Calculations on AuCrC2O6 in R-3 with WC yield a magnetic moment of 0.30 μB per atom. Calculations on HfMn6Sn6 in P6/mmm (-1.5% biaxial strain in the (0001) plane) with DFT (PBE) yield a density of states within about 0.4 eV of the Fermi level of 0.535 states/eV per atom, a spin polarisation near the Fermi level of -3.47 %, a largest spin moment on one atom of 2.320 μB, an energy relative to the unstrained cell of 7.336 meV/atom and a mean in-plane stress, positive in tension of -4.559 GPa. Measurements on unstrained HfMn6Sn6 (P6/mmm) find an ordered moment of 2.18 μB (powder, for Mn, 2 K, neutron diffraction). With DFT (PBEsol), we obtain for zinc-blende cadmium sulphide in F-43m (+1.5% biaxial strain in the (110) plane, other dimensions held) a mean distance to the nearest neighbour of 2.549 Å, a shortest distance from Cd to its first shell of neighbours of 2.549 Å and a longest distance from Cd to its first shell of neighbours of 2.553 Å. Calculations on Cs2SiF6 in Fm-3m (-2% uniaxial strain along [111]) with DFT (PBEsol) (remark: without LO-TO splitting) yield a highest zone-center phonon of 703 cm⁻¹. When unstrained Cs2SiF6 (Fm-3m) is measured, the highest zone-centre phonon is 723 cm⁻¹ (powder, infrared absorption in Nujol mull). Calculations on Bi2FeInO6 in R3 with MACE-MPA-0 (machine-learned potential) yield a shear modulus (Hill average) of 37.44 GPa, a Young's modulus (Hill average) of 99.23 GPa, an elastic constant C11 of 178.8 GPa, an elastic constant C12 of 107.1 GPa, an elastic constant C13 of 47.52 GPa and an elastic constant C33 of 125.5 GPa. Calculations on hcp Y in P63/mmc with DFT (PBE) yield a lowest optical phonon at the zone centre (negative if imaginary) of 88.07 cm⁻¹. With DFT (PBEsol), we obtain for 4H-silicon carbide in P63mc a static dielectric constant of 10.6. In experiments on SiC (P63mc), the static permittivity is 9.7 (4H, 300 K). With DFT (r2SCAN), we obtain for HfWN in P31m (+1.6% biaxial strain in the (11-20) plane) a lattice constant a of 5.351 Å, a lattice constant c of 5.049 Å, a density of 15.19 g/cm³, a mean distance to the nearest neighbour of 2.134 Å, a shortest distance from N to its first shell of neighbours of 2.062 Å and a longest distance from N to its first shell of neighbours of 2.257 Å. Calculations on MnRh2Ti in Fm-3m with DFT (PBEsol) yield a lowest optical phonon at the zone centre (negative if imaginary) of 188.3 cm⁻¹. Calculations on LiNiSeTe in R3m (at 12 GPa) with DFT (PBEsol) yield a volume of 15.7 Å³ per atom. With rSCAN, we obtain for a 2D form of SnCdTe2 an electron effective mass of 0.31 electron masses. Calculations on Pd5Al3 in Pbam (+1.5% biaxial strain in the (010) plane) with DFT (PBEsol) yield a volume of 14.3 Å³ per atom. With DFT (PBEsol), we obtain for LiHgB12 in P6/mmm (on the lattice of LiHgC12) (remark: doubtful: it relaxed to a cell whose proportions differ from the given one's by over 8%) a calculated band gap of 0.00 eV. Calculations on Ti3VO8 in Cm (-2% biaxial strain in the (001) plane) with DFT (r2SCAN) yield a longest distance from V to its first shell of neighbours of 1.668 Å and a strain normal to the (001) plane of 1.816 %. Calculations on hexagonal diamond Si in P63/mmc with HSE03 yield a calculated smallest direct gap of 1.486 eV. Experimentally, Si (Fd-3m) has a smallest direct gap of 3.37 eV (0 K, at Gamma point). With CHGNet 0.3.0 (machine-learned potential), we obtain for alpha-cobalt in P63/mmc (remark: without LO-TO splitting) a highest zone-center phonon of 168 cm⁻¹. With SevenNet-0 (machine-learned potential), we obtain for Sn3Se2Te in P-3m1 (+0.75% biaxial strain in the (0001) plane) a lowest optical phonon at the zone centre (negative if imaginary) of -42.66 cm⁻¹. Calculations on AgCu4As3S4 in Pm (+1.5% biaxial strain in the (001) plane) with DFT (PBEsol) yield a density of states within about 0.4 eV of the Fermi level of 0.334 states/eV per atom. Calculations on BN in F-43m (-1.5% biaxial strain in the (111) plane) with DFT (PBEsol) yield a calculated smallest direct gap of 8.512 eV. Experiment gives BN (hexagonal (h-BN), P63/mmc) a smallest direct gap of 6.4 eV (film, 300 K, photocurrent spectroscopy). Calculations on ordered InBr0.5I0.5 in Cm with PET-OMAD-S (machine-learned potential) (remark: without LO-TO splitting) yield a highest zone-center phonon of 112 cm⁻¹. Calculations on BaFe2P2 in I4/mmm (at 10 GPa) with DFT (PBEsol) yield a density of states within about 0.2 eV of the Fermi level of 0.470 states/eV per atom. Calculations on FeNiB2 in Amm2 (-0.75% uniaxial strain along [100]) with DFT (PBE) yield a magnetic moment of 0.30 μB per atom. Calculations on Zr2NbMo2C5 in I4/mmm with DFT (PBE) yield a formation energy of -0.42 eV per atom. Calculations on LaNdCuO4 in I4mm (-1.6% uniaxial strain along [110]) with DFT (PBE) (remark: doubtful) yield a density of states within about 0.2 eV of the Fermi level of 0.485 states/eV per atom, a spin polarisation near the Fermi level of 82.85 % and an energy relative to the unstrained cell of -9.488 meV/atom.